Calculated properties

Task: estimate the PBE+U result for Re2Mn2O7 (space group I41/amd, tetragonal).
Answer: largest atomic spin magnetic moment 4.640 μ_B

When Sc (P63/mmc) is measured, the band gap is 0 eV (a metal, no gap).
Q: What does DFT (r2SCAN) give for Sc (space group P6/mmm, hexagonal)?
A: The calculated E_gap is 0.00 eV.

Q: What does DFT-PBEsol give for Mn4InAlB4 (space group Cmmm) (remark: doubtful: it relaxed to a cell whose proportions differ from the given one's by over 8%)?
A: The E_form is -0.35 eV per atom.

Q: What does MACE-MPA-0 (machine-learned potential) give for SnAgNi2 (space group Fm-3m, cubic)?
A: The V/N is 14.7 Å3/atom.

Q: What does DFT-PBEsol give for In2Sc2YN5 (space group Imm2, orthorhombic) (remark: doubtful)?
A: The directionally averaged hole effective mass (harmonic mean) is 0.461 mₑ.

Task: estimate the DFT-PBE result for Ni4Mn3MgLi8 (space group P-43m, cubic).
Answer: largest atomic spin magnetic moment 3.610 μ_B

Task: estimate the DFT-PBEsol result for TaLi2SbO6 (space group R3, rhombohedral).
Answer: directionally averaged hole effective mass (harmonic mean) 2.031 mₑ, Voigt–Reuss–Hill shear modulus 104.8 GPa, Young's modulus (Voigt–Reuss–Hill average) 252.7 GPa, elastic stiffness constant C11 260.8 GPa and elastic stiffness constant C12 49.06 GPa

Q: What does DFT-PBEsol give for GaCaLiAs2 (space group P3m1, trigonal) (biaxial ε∥ = -2.4%, (0001) plane)?
A: The min. optical phonon freq. at Γ (imag. as negative) is 84.35 1/cm.